Calculated properties

Formula & Space group & System & Theory & Remark & Result & expt. \\
\hline
SrLaRu2Ge2 & P4mm & - & MACE-MPA-0 (machine-learned potential) & - & formation enthalpy -0.6 eV/atom & - \\
Zn$_2$CdPbSe$_4$ & P3m1 & - & vdW-DF-cx & - & electron effective mass 0.74 m_e & - \\
Sc$_2$AgCuS$_3$Te & Cm & same cell size and shape as CuAgAl$_2$S$_3$Te & DFT-r2SCAN & - & electron effective mass 0.68 m_e & - \\
TaVSi3C5 & Cm & - & DFT-PBEsol & - & formation enthalpy 0.1 eV/atom & - \\
wolframite-type WMgO$_4$ & P2/c & (001) in-plane biaxial strain of +1%, no out-of-plane cell relaxation & mTASK & - & electron effective mass 2.60 m_e & - \\
Sn$_3$Se$_2$Te & Cmc2$_1$ & - & DFT-HSE06 & doubtful: it includes the strain energy of another functional's geometry & formation enthalpy -0.3 eV/atom & - \\
UCa$_2$Sb$_2$O$_{10}$ & C2/m & - & DFT-r2SCAN & - & calculated lowest direct band-gap energy E$_{dir}$ 2.525 eV & - \\
Cu6ZnGa & P-6m2 & - & DFT-HSE06 & - & DOS near E$_F$ (about ±0.2 eV) 0.189 states/eV per atom & - \\
HgCsN$_3$O$_6$ & R3 & - & DFT-HSE06 & - & volume per atom 16 A^3/atom & - \\
NaCl-type SnTe & - & -2.4% uniaxial strain parallel to [001] & HSE12 & - & calculated lowest direct band-gap energy E$_{dir}$ 0.194 eV; total energy per atom referenced to zero strain 10.59 meV/atom; stress along the uniaxial loading direction (positive for tension) -5.537 GPa & unstrained SnTe (rock salt, Fm-3m): band gap = 0.18 eV \\
AuLa$_2$LiO$_2$Te$_2$ & P$\bar{4}$m2 & same cell size and shape as LiLa$_2$AuO$_2$Se$_2$ & TM & - & electron effective mass 0.40 m_e & - \\
TaB12 & Fm-3m & - & DFT-r2SCAN & - & volume per atom 8 A^3/atom & - \\